Computed values

According to MACE-MPA-0 (machine-learned potential), SnSi3C2Ge2 (Pmm2) (remark: doubtful: it relaxed to a cell whose proportions differ from the given one's by over 8%) has a bulk modulus K of 88 GPa.
At the DFT-LDA level, ordered MgS0.5Se0.5 (P3m1) shows a bulk modulus K of 54 GPa.
At the DFT-LDA level, ordered Mg0.5Zn0.5Se (R3m) shows a bulk modulus K of 60 GPa.
According to SevenNet-l3i5 (machine-learned potential), 2H-Si0.5Ge0.5 has a bulk modulus K of 72 GPa.
According to PBE+D3(BJ), Bi3Te2Se (P-3m1) (in the unit cell of Bi3Te2S) has a bulk modulus K of 49 GPa.
At the PET-OMat-S (machine-learned potential) level, VNbCrN3 (P-62m) shows a bulk modulus K of 273 GPa.
At the MACE-MPA-0+D3(BJ) (machine-learned potential) level, AlGa2SbAs2 (Imm2) shows a bulk modulus K of 66 GPa.
According to PET-OMAD-S (machine-learned potential), Ta5MoHf4Si6 (P3) has a bulk modulus K of 176 GPa.
According to DFT (PBEsol), ordered BaZr0.5Hf0.5O3 (Fm-3m) (in the unit cell of Ba2ZrTiO6) has a bulk modulus K of 222 GPa.
At the PET-OMAD-S (machine-learned potential) level, LiH (P63/mmc) shows a bulk modulus K of 29 GPa. Measurements on LiH (Fm-3m) find a bulk modulus of 32.35 GPa (single crystal, 298 K, 7Li isotope, adiabatic).
At the MACE-MPA-0+D3(BJ) (machine-learned potential) level, NaCaIn3P4 (P-43m) shows a bulk modulus K of 54 GPa.
According to DFT-LDA, ZB GaAs has a bulk modulus K of 75 GPa. When GaAs (F-43m) is measured, the bulk modulus is 74.8 GPa.
According to PBE+D3, Al2NP (R3m) has a bulk modulus K of 113 GPa.
According to MACE-MPA-0 (machine-learned potential), Nb2HfCN2 (I4mm) has a bulk modulus K of 297 GPa.
At the MACE-MPA-0+D3(BJ) (machine-learned potential) level, SnSiO4 (I-4) (on the lattice of GeSiO4) shows a bulk modulus K of 24 GPa.
At the DFT (PBE) level, HfVN2 (P-6m2) shows a bulk modulus K of 270 GPa.
According to DFT (PBEsol), rock-salt GeSe has a bulk modulus K of 68 GPa. As measured, GeSe (Pnma) has a bulk modulus of 37.9 GPa.
According to PBE+D3(BJ), HfSnTe4 (P-3m1) has a bulk modulus K of 31 GPa.
At the DFT (PBE) level, ordered Ga0.25Sc0.5Al0.25N (P2/m) shows a bulk modulus K of 210 GPa.
At the SevenNet-l3i5 (machine-learned potential) level, Co4N (Pm-3m) shows a bulk modulus K of 204 GPa.
At the PET-OMAD-S (machine-learned potential) level, ordered Zr0.5Hf0.5C (P4/mmm) shows a bulk modulus K of 224 GPa.
At the DFT (PBEsol) level, AlCoIrTa (P4mm) shows a bulk modulus K of 243 GPa.
At the PET-MAD-S 1.6 (machine-learned potential) level, ordered MgS0.6Se0.4 (R3m) shows a bulk modulus K of 53 GPa.
At the MACE-MPA-0 (machine-learned potential) level, PbGaLa (P63/mmc) shows a bulk modulus K of 51 GPa.